First-principles data

Crystal & Space group & System & Method & Remark & Result & observed \\
\hline
Al$_4$GaP$_5$ & R3m, No. 160 & (11$\bar{2}$0) surface, 7.8 Å thick film & PBE+D4 & - & calculated smallest valence-to-conduction band gap at the same k-point 1.607 eV & - \\
zinc-blende GaP & F-43m & (110) surface, 5.8 Å film & PBEsol & - & electron affinity χ 5.09 eV & electron affinity = 3.74 eV ((110) face, photoemission ionisation energy less the band gap) \\
Ni3Sn-type InSc$_3$ & - & Pb substituting for In, 25% Pb-doped & PBE & doubtful & near-Fermi-level density of states (DOS, window half-width ≈ 0.4 eV) 1.438 states/eV per atom & - \\
InAl$_3$N$_4$ & P$\bar{4}$3m, No. 215 & Zn substituting for In, substitution level 1/4 & PBE & - & total magnetic moment per cell 0.999 Bohr magnetons; maximum local spin moment 0.111 Bohr magnetons & - \\
NiBr2 & R-3m & - & LDA & - & magnetic moment 0.67 μB per atom & - \\
ZrGeO4 & F222 & N substituting for O (3-fold site), under +1.5% of biaxial strain in the (110) plane (on the ordered crystal's own axes), 1 in 20 & PBE & - & total magnetic moment per cell 1 Bohr magnetons; maximum local spin moment 0.697 Bohr magnetons & - \\
SiO2 & - & (0001) film, about 7 Å thick, with Se for the outermost O & HSE06@PBE & - & electron affinity χ 3.63 eV & - \\
Ti2V2CN & C2/m & (100) surface, 3.4 Å film & MACE-MPA-0 (machine-learned potential) & - & surface formation energy 2.40 J m⁻² & - \\
HfSnSe4 & P2/m & - & PBE+D3(BJ) & - & cell length a 6.024 angstrom; unit cell dimension b 3.759 angstrom; cell length c 6.669 angstrom; ρ$_{calc}$ 6.744 g/cm³; avg. NN distance r$_{NN}$ 2.687 angstrom; conventional unit-cell parameter β 91.65 deg & - \\
Pb$_4$Se$_3$Te & C2/m, No. 12 & (100) surface, 7.1 Å thick film & PBEsol & - & calculated smallest valence-to-conduction band gap at the same k-point 0.392 eV & - \\
RhLaSi$_3$ & I4mm, No. 107 & Sb substituting for Si (5-fold site), substitution level 1/15 & PBE & doubtful: it includes the strain energy of another functional's geometry & ΔE$_{sub}$ 0.65 eV & - \\
CaSr$_2$F$_6$ & P$\bar{3}$m1, No. 164 & neutral Cu interstitial defect, 36 atoms/cell & HSE06 & - & calculated largest energy gap near the Fermi level 3.102 eV; calculated E$_{gap}$ (HOMO-LUMO) 1.563 eV; total magnetic moment per cell 1 Bohr magnetons; maximum local spin moment 0.382 Bohr magnetons & - \\
VAl & P$\bar{6}$m2, No. 187 & (11$\bar{2}$0) surface, 5.5 Å thick film & PBE & - & electron work function 4.08 eV & - \\
ZnMg$_4$O$_5$ & C2/m, No. 12 & As substituting for O (next to 5 Mg and 1 Zn), substitution level 1/15 & PBEsol & - & total magnetic moment per cell 0.999 Bohr magnetons; maximum local spin moment 0.322 Bohr magnetons & - \\
HgZnCd$_2$Mg$_2$Te$_6$ & C2, No. 5 & - & r²SCAN & - & longitudinal sound speed in the polycrystalline material 3.360 km s⁻¹; transverse elastic wave velocity in the polycrystal 1.678 km s⁻¹; elastic Debye temperature θ$_D$ 173.7 K & - \\
Al$_2$Sc$_3$N$_5$ & Immm, No. 71 & - & PET-OMat-S+D3(BJ) (machine-learned potential) & - & minimum optical phonon frequency ω$_{min}$ at the Γ point (imaginary modes negative) 93.40 cm⁻¹ & - \\
Al$_3$Sc$_5$N$_8$ & C2/m, No. 12 & neutral Al monovacancy (site 2 of 2), 32-atom supercell, referenced to the pure elements & PBEsol & doubtful & formation enthalpy 8.02 eV & - \\
Cd$_4$SSe$_3$ & Cm, No. 8 & (010) surface, 4.3 Å thick film & revPBE+D3(BJ) & doubtful: it includes the strain energy of another functional's geometry & surface formation energy 0.56 J m⁻² & - \\
GaAsP$_2$Se$_6$ & R3, No. 146 & ultrathin sheet, 4 layers thick & r2SCAN+rVV10 & doubtful & ionization potential 5.15 eV & - \\
GeSi$_{11}$ & Pmm2, No. 25 & neutral Si monovacancy (site 6 of 7), supercell size: 24 atoms, chemical potential limit: Ge-rich & PET-OMat-S (machine-learned potential) & - & formation enthalpy 3.57 eV & - \\
indium monotelluride & P6$_3$/mmc, No. 194 & ultrathin sheet, 2 layers thick & r2SCAN+rVV10 & - & ionization potential 5.33 eV & - \\
GeSiO$_4$ & C222$_1$, No. 20 & neutral O monovacancy (site 1 of 2), 24 atoms/cell & PBE & - & average outward movement of the atoms coordinating the defect site -0.289 angstrom; largest atomic shift in the host crystal 0.479 angstrom & - \\
TlSe-type thallium indium diselenide & - & - & HSE03 & - & calculated E$_g$ 0.85 eV & band gap = 1.22 eV (single crystal, 300 K, indirect) \\
AuSb$_2$GaTe$_5$ & P3m1, No. 156 & neutral Au monovacancy, 36 atoms/cell & PBE & - & near-Fermi-level density of states (DOS, window half-width ≈ 0.4 eV) 0.418 states/eV per atom & - \\
ZnCdTe$_2$ & I$\bar{4}$2d, No. 122 & - & PBE+D3(BJ) & - & calculated E$_g$ 0.98 eV & - \\
hcp silver & P6$_3$/mmc, No. 194 & (11$\bar{2}$0) surface, 4.4 Å thick film & rev-vdW-DF2 & - & calculated E$_g$ 0.00 eV & bulk Ag (Fm-3m): band gap = 0 eV (a metal, no gap) \\
Zr$_2$SSe$_3$ & Cm, No. 8 & - & r2SCAN+D3(BJ) & doubtful & electron effective mass m* 0.55 m₀ & - \\
Pd2TeS3 & P21 & - & r²SCAN & doubtful: it includes the strain energy of another functional's geometry & formation energy from the elements -0.19 eV per atom & - \\
fluorite cadmium fluoride & Fm$\bar{3}$m, No. 225 & (111) surface, 12.7 Å thick film & PBEsol & - & ionization potential 8.23 eV & CdF2 (Fm-3m): ionisation energy = 11.7 eV (photoemission threshold, UPS) \\
scandium aluminate & Cm, No. 8 & Ti substituting for Sc (4-fold site), 25% Ti-doped & mBJ & - & total magnetic moment per cell 1 Bohr magnetons; maximum local spin moment 0.830 Bohr magnetons & - \\
In2Ga2AlAs3P2 & Cm & - & PBEsol & - & average distance from P to its 4 nearest neighbors 2.433 angstrom; average distance from As to its 4 nearest neighbors 2.529 angstrom & - \\
rhombohedral Bi & R-3m & (0001) surface, 7.8 Å film & PBEsol & doubtful & electron work function 4.17 eV & Bi (rhombohedral, R-3m): work function = 4.34 eV \\